BaCdF<sub>4</sub> in Cmc2<sub>1</sub>, #36
functional: SevenNet-l3i5 (machine-learned potential)
V/N: 18 Å³/atom

SiTe2 in Ibam
functional: vdW-DF-cx
V/N: 32 Å³/atom

ruarsite (RuAsS) in P2<sub>1</sub>/c, #14
functional: rev-vdW-DF2
V/N: 17 Å³/atom

Ti<sub>2</sub>PdNi<sub>3</sub>Al<sub>2</sub> in P-4m2, #115
functional: HSEsol+SOC
V/N: 13 Å³/atom

Mg<sub>2</sub>AlNbO<sub>6</sub> in R3, #146
functional: hybrid DFT (HSE06)
V/N: 10 Å³/atom

ZnGaSnBi3 in C2
functional: PET-OMat-S (machine-learned potential)
V/N: 36 Å³/atom

MgY<sub>2</sub>GeO<sub>6</sub> in R-3, #148
functional: hybrid DFT (HSE06)
V/N: 11 Å³/atom

BaTiAs2O8 in C2/m
functional: hybrid DFT (HSE06)
V/N: 15 Å³/atom

ordered ZrTe<sub>0.25</sub>Se<sub>0.75</sub> in I4mm, #107
functional: rVV10
V/N: 23 Å³/atom

Cu<sub>2</sub>CdPbS<sub>2</sub>Se<sub>2</sub> in Fmm2, #42
functional: DFT (r2SCAN)
V/N: 24 Å³/atom

B11 TiAg in P4/nmm, #129, ε_[110] = +1.6%, uniaxial
functional: hybrid DFT (HSE06)
V/N: 17 Å³/atom
experiment: unstrained TiAg (P4/mmm): volume 17.17 Å³/atom (diffraction)

InGa<sub>2</sub>P<sub>3</sub> in I-4m2, #119, +2.4% isotropic strain within the (001) plane
functional: DFT (PBEsol)
V/N: 22 Å³/atom